| compound | symmetry | case | method | remark | result | experiment |
|---|---|---|---|---|---|---|
| KLaZr2O6 | Amm2 | - | GGA-PBEsol | - | E$_f$ -3.26 eV atom⁻¹ | - |
| fluorite-type SiO2 | Fm-3m | - | LDA | - | theoretical electronic band gap 1.83 eV | SiO2 (quartz, P3121): band gap = 9.0 eV (approximate) |
| MgPbSe$_2$ | P-6m2, No. 187 | constrained to the PbCdSe$_2$ lattice | LDA | doubtful | average DOS within approximately ±0.2 eV of the Fermi level 0.323 states/eV per atom | - |
| HfO$_8$Ti$_2$Zr | Cmm2, No. 35 | - | revTPSS | doubtful: it includes the strain energy of another functional's geometry | E$_f$ -3.20 eV atom⁻¹ | - |
| AgCuSn$_2$ | P3m1, No. 156 | - | MACE-MPA-0 (machine-learned potential) | - | E$_f$ 0.16 eV atom⁻¹ | - |
| 3C-SiC | F-43m | +1% uniaxial strain along [001] | GGA-PBEsol | without LO-TO splitting | highest phonon wavenumber at q = 0 (without LO–TO splitting) 801 1/cm | unstrained SiC (3C (zinc blende), F-43m): highest zone-centre phonon = 797.5 cm⁻¹ (292 K, FTIR reflectance) |
| TiMo2SnS8 | C2/m | +2.25% uniaxial strain along [100], other dimensions held | GGA-PBE | - | average DOS within approximately ±0.4 eV of the Fermi level 0.479 states/eV per atom | - |
| Li2PbSn | P4/mmm | - | vdW-DF-cx | without LO-TO splitting | highest phonon wavenumber at q = 0 (without LO–TO splitting) 305 1/cm | - |